| Crystal | Symmetry | Case | lab value | Theory | Remark | Result |
|---|---|---|---|---|---|---|
| GdZnGe | P63/mmc | - | - | DFT-r2SCAN | - | net magnetic moment 0.00 μB/atom |
| Fe3Co4Si | P4/mmm | - | - | DFT-r2SCAN | - | bulk modulus 208 GPa |
| Ti7Sn(CO3)16 | P-1 | - | - | r2SCANh | - | net magnetic moment 0.00 μB/atom |
| CuInSnS4 | P4322 | (110) surface, slab: large | - | the study of adsorption in HSE06+D4 (starting from r2SCAN+rVV10's structures) | - | adsorption energy of H by HSE06+D4 0.22 eV |
| LiMgGaF6 | P42nm | gap: HSE06, wavelength: 589, thickness: 500 | - | r2SCAN+rVV10 with independent particles and HSE06's gap | - | spread of the onset of absorption between polarisations 0.42 eV; absorption coefficient at 589 nm 0.00 per μm; limiting solar efficiency of a film 500 nm thick 0.0 %; electronic permittivity by independent particles 2.01; Abbe number 118.7 |
| Bi2Sn4Se7 | C2/m | - | - | r2SCAN+rVV10 | - | net magnetic moment 0.00 μB/atom |
| Ba(ClO3)2 (barium chlorate) | Fdd2 | - | - | DFT-HSE06 | - | theoretical least direct gap 7.40 eV; theoretical band gap with spin-orbit coupling 7.28 eV; density 3.24 g/cm³; energy above competing phases 178 meV/atom |
| Zr7Mo(P2O7)8 | P-1 | - | - | PBE0 | the magnetic order is undecided | largest atomic moment 1.08 μB; magnetisation 0.02 T |
| Ag26ZnF27(110) surface | Fm-3m | - | - | DFT-r2SCAN | - | work function 5.01 eV |
| wadsleyite (Mg2SiO4) | Imma | - | Mg2SiO4 (forsterite, Pnma): band gap = 8.8 eV (298 K, approximate value) | r2SCAN+rVV10 | - | theoretical band gap 5.58 eV |
| Nd2CuSn6(041) surface | Cmmm | - | - | DFT-r2SCAN | - | surface energy 0.83 J/m2 |
| Cu3Co3Te2O12 | I213 | - | - | r2SCAN+U | - | net magnetic moment 0.15 μB/atom |
| Y2Si3O9 | P63/mcm | - | - | DFT-r2SCAN | - | electronic permittivity by r2SCAN 2.86 |
| Hf2C | P-3m1 | - | - | DFT-r2SCAN | - | formation energy -0.73 eV/atom |
| L21 Co2TiAl | - | - | ordered moment = 0.35 μB (for Co), saturation moment per atom = 0.185 μB | DFT-r2SCAN | - | largest atomic moment 1.12 μB; magnetisation 0.00 T; size of the spin polarisation at Fermi level 0.00 %; lead of parallel spins over the best other order -24 meV per magnetic atom |
| Ba7MgAs16S32 | P1 | - | - | HSEsol | - | volume 26.2 Å³/atom |
| Bi2CoO3(SO4) | Pbcm | - | - | r2SCAN+U+rVV10 | - | largest atomic moment 2.57 μB; magnetisation 0.00 T; lead of parallel spins over the best other order -21 meV per magnetic atom |
| monoclinic molybdenum dioxide | - | - | - | DFT-HSE06 | - | theoretical band gap 0.00 eV |
| MgCdGe2P4(100) surface | I-4 | - | - | r2SCAN+rVV10 | - | surface energy 1.01 J/m2 |
| Nb6Mo5Os | Immm | - | - | DFT-r2SCAN | - | volume 16.6 Å³/atom |
| V2Mo2C3 | C2/m | - | - | DFT-r2SCAN | - | formation energy -0.35 eV/atom |
| TmAgMo2O8(100) surface | P2/c | - | - | DFT-r2SCAN | - | surface energy 0.36 J/m2 |
| Be2GeSiAs4 | I-4 | - | - | r2SCAN+rVV10 | - | bulk modulus 82 GPa |
| Ti3CSe | Cmcm | - | - | DFT-PBEsol | - | volume 13.4 Å³/atom |